Cs3SbS3 [P213]
functional: HSE06 hybrid DFT
calculated smallest valence-to-conduction band separation at the same k-point: 3.60 eV

AlGeS [Cmcm]
functional: HSE06 hybrid DFT
calculated smallest valence-to-conduction band separation at the same k-point: 0.90 eV

Na2BaSiS4 [I-42m]
functional: HSE06 hybrid DFT
calculated smallest valence-to-conduction band separation at the same k-point: 3.97 eV

double perovskite Ca2CoTeO6
functional: r²SCAN+U
calculated smallest valence-to-conduction band separation at the same k-point: 2.78 eV

Ca4Se3Cl2 [C2/m]
functional: HSE06 hybrid DFT
calculated smallest valence-to-conduction band separation at the same k-point: 4.03 eV

gallium aluminum phosphide (Ga3AlP4) [I-42m]
functional: HSE06 hybrid DFT
calculated smallest valence-to-conduction band separation at the same k-point: 2.31 eV
theoretical density: 3.66 g/cc
energy relative to competing phases: 4 meV/atom

BaGaSi5O2N7 [P1]
functional: HSE06 hybrid DFT
calculated smallest valence-to-conduction band separation at the same k-point: 5.72 eV

ZnPtTeO6 [P-31c]
functional: HSE06 hybrid DFT
calculated smallest valence-to-conduction band separation at the same k-point: 3.80 eV

eitelite Na2Mg(CO3)2
functional: HSE06 hybrid DFT
calculated smallest valence-to-conduction band separation at the same k-point: 6.68 eV

Sb2AsSe2 [C2/m]
functional: HSE06 hybrid DFT
calculated smallest valence-to-conduction band separation at the same k-point: 0.52 eV

AgAlTeSe [I212121]
functional: HSE06 hybrid DFT
calculated smallest valence-to-conduction band separation at the same k-point: 2.05 eV
bandgap calculated with spin–orbit coupling (SOC): 1.87 eV

lithium beryllium hydride (LiBeH3) [C2]
functional: HSE06 hybrid DFT
calculated smallest valence-to-conduction band separation at the same k-point: 6.25 eV

sodium lead scandium oxide (NaPbScO4) [Pmc21]
functional: HSE06 hybrid DFT
calculated smallest valence-to-conduction band separation at the same k-point: 2.94 eV

MnBO3 [C2/c]
functional: HSE06 hybrid DFT
calculated smallest valence-to-conduction band separation at the same k-point: 2.81 eV
theoretical density: 4.16 g/cc
energy relative to competing phases: 9 meV/atom

NaGe2N3 [Cmc21]
functional: HSE06 hybrid DFT
calculated smallest valence-to-conduction band separation at the same k-point: 4.13 eV
bandgap calculated with spin–orbit coupling (SOC): 4.01 eV

MgSb2O6 [C2/m]
functional: HSE06 hybrid DFT
calculated smallest valence-to-conduction band separation at the same k-point: 3.18 eV
measured: MgSb2O6 (P42/mnm): band gap 4.05 eV (powder, UV-vis diffuse reflectance)